Computed values

## Sr2PtAu (Fm-3m), (331) facet
r²SCAN+rVV10 results
remark: perhaps lowered by a distortion
surface energy: 0.80 J/m2

## ordered Sn0.5Si0.5Se2 (I-4)
DFT (r2SCAN) results
shear modulus: 12 GPa
Young's modulus: 29 GPa

## ordered Ga0.2Al0.8 (R-3m)
G₀W₀@r²SCAN results
lifetime of electrons at 2 eV by G0W0: 12.6 fs
inelastic mean free path of electrons at 2 eV by G0W0: 18.1 nm
inelastic mean free path of electrons at 5 eV by G0W0: 3.9 nm
lifetime of holes at 2 eV by G0W0: 12.5 fs
inelastic mean free path of holes at 2 eV by G0W0: 17.9 nm

## wurtzite BeS (P63mc)
r²SCAN+rVV10 results
volume: 14.4 Å³/atom

## PtInTe (Pbca)
r²SCAN+rVV10 results
net moment: 0.00 μB/atom

## NiCuBe2 (Fm-3m)
DFT (r2SCAN) results
shear modulus: 83 GPa
Young's modulus: 215 GPa

## Li2PtSi (P4/mmm)
DFT (PBEsol) results
energy of formation: -0.40 eV/atom

## BaMgF4 (Cmc21)
DFT (r2SCAN) results
volume: 14.5 Å³/atom
lab value: volume 14.50 Å³/atom (200 K, diffraction)

## Fe3RhO6 (R3)
r²SCAN+U results
bulk modulus: 222 GPa

## In2SbTe (R-3m), spin-orbit: if heavy
Ziman's formula (on r²SCAN's electron-phonon coupling, with PBEsol's spin-orbit correction) results
rise of the phonon-limited resistivity with temperature at 300 K in r2SCAN, with any correction for spin-orbit coupling: 0.343 % per K

## YZrRh (Pnma)
DFT (PBEsol) results
shear modulus: 29 GPa
Young's modulus: 80 GPa

## Lu3As2Se (I4/mmm), spin-orbit: if heavy
the bands' velocities (r²SCAN, with PBEsol's spin-orbit correction) results
plasma energy in r2SCAN, with any correction for spin-orbit coupling: 4.50 eV

## MgAlF5 (Immm)
DFT (r2SCAN) results
volume: 11.3 Å³/atom

## CaSc3O2N2 (R-3m)
DFT (r2SCAN) results
shear modulus: 131 GPa
Young's modulus: 315 GPa

## HfTaTe (P4/nmm), no spin
r²SCAN+rVV10 results
volume: 22.9 Å³/atom

## BiCdI2 (P-3m1), temperature: 300
Boltzmann equation in r²SCAN+rVV10 results
mean lattice thermal conductivity at 300 K by the Boltzmann equation in r2SCAN: 0.92 W/(m K)
lattice thermal conductivity in its worst direction at 300 K by the Boltzmann equation in r2SCAN: 0.25 W/(m K)
ratio of the best direction's lattice thermal conductivity to the worst's at 300 K by the Boltzmann equation in r2SCAN: 4.94
mean width of the phonons, as a share of their frequency, at 300 K by the Boltzmann equation in r2SCAN: 5.50 %
share of the lattice thermal conductivity that is tunnelling between modes at 300 K by the Boltzmann equation in r2SCAN: 8.00 %

## Na3SnBi2 (Cmcm)
r²SCAN+rVV10 results
shear modulus: 17 GPa
Young's modulus: 44 GPa

## Pd6PH2 (P21/m)
DFT (r2SCAN) results
bulk modulus: 163 GPa

## LiAgGe (P63/mmc), spin-orbit: if heavy
linear response in r²SCAN results
electron-phonon coupling λ in r2SCAN, with any correction for spin-orbit coupling: 0.86

## Sc2Ti2PN3 (P63/mmc)
DFT (PBEsol) results
computed band gap: 0.00 eV

## PtSe (P42/mmc)
Boltzmann equation in r²SCAN results
share of the lattice thermal conductivity that is tunnelling between modes at 300 K by the Boltzmann equation in r2SCAN: 0.20 %
ratio of the best direction's lattice thermal conductivity to the worst's at 300 K by the Boltzmann equation in r2SCAN: 1.15
lattice thermal conductivity in its worst direction at 300 K by the Boltzmann equation in r2SCAN: 34.49 W/(m K)
mean width of the phonons, as a share of their frequency, at 300 K by the Boltzmann equation in r2SCAN: 0.34 %
mean lattice thermal conductivity in r2SCAN at 300 K: 37.91 W/(m K)

## KBiTi2O6 (P4mm)
DFT (r2SCAN) results
bulk modulus: 73 GPa

## BaPbLa2Ga2O8 (P2/m), (11-1) facet
DFT (r2SCAN) results
surface energy: 0.92 J/m2

## Ba4Zr3O10 (I4/mmm)
a fit to the RPA's screening (on r²SCAN's bands) results
inverse range of the screening: 1.39 Å⁻¹